DFT results

* wurtzite-stannite Cu2CdSiS4: r2SCANh calculated minimum direct band gap 2.18 eV, bandgap calculated with spin–orbit coupling (SOC) 2.17 eV, mass density 4.29 g cm⁻³, decomposition energy ΔE_d (compound minus competing phases) -29 meV/atom; vs lab value: band gap 2.45 eV (orthorhombic), optical gap 2.52 eV (at an unstated temperature, by diffuse reflectance spectroscopy), density 4.27 g/cm³ (orthorhombic, X-ray density)
* SnF4 (I4/mmm): HSE calculated minimum direct band gap 5.62 eV
* LiDyOSe (P4/nmm): HSE (remark: 4f levels left out) calculated minimum direct band gap 3.53 eV
* MgZn3S4 (P-43m): HSE calculated minimum direct band gap 3.51 eV, mass density 3.51 g cm⁻³, decomposition energy ΔE_d (compound minus competing phases) 14 meV/atom; vs lab value: Zn0.75Mg0.25S (alloy, P63mc): band gap 3.95 eV (film, 300 K, optical transmission)
* TlICl4 (I4/mcm): HSE calculated minimum direct band gap 2.78 eV
* Ag2ZnSiTe4 (I-4): HSE calculated minimum direct band gap 1.56 eV
* AgPtPS2 (P21/c): HSE06+D3 calculated minimum direct band gap 2.31 eV, mass density 7.49 g cm⁻³, decomposition energy ΔE_d (compound minus competing phases) 4 meV/atom
* Cd4ZnTe5 (R3m): HSE calculated minimum direct band gap 1.57 eV, bandgap calculated with spin–orbit coupling (SOC) 1.27 eV; vs lab value: Cd0.8Zn0.2Te (alloy, F-43m): optical gap 1.57 eV (300 K, transmission cut-on energy, optical transmission)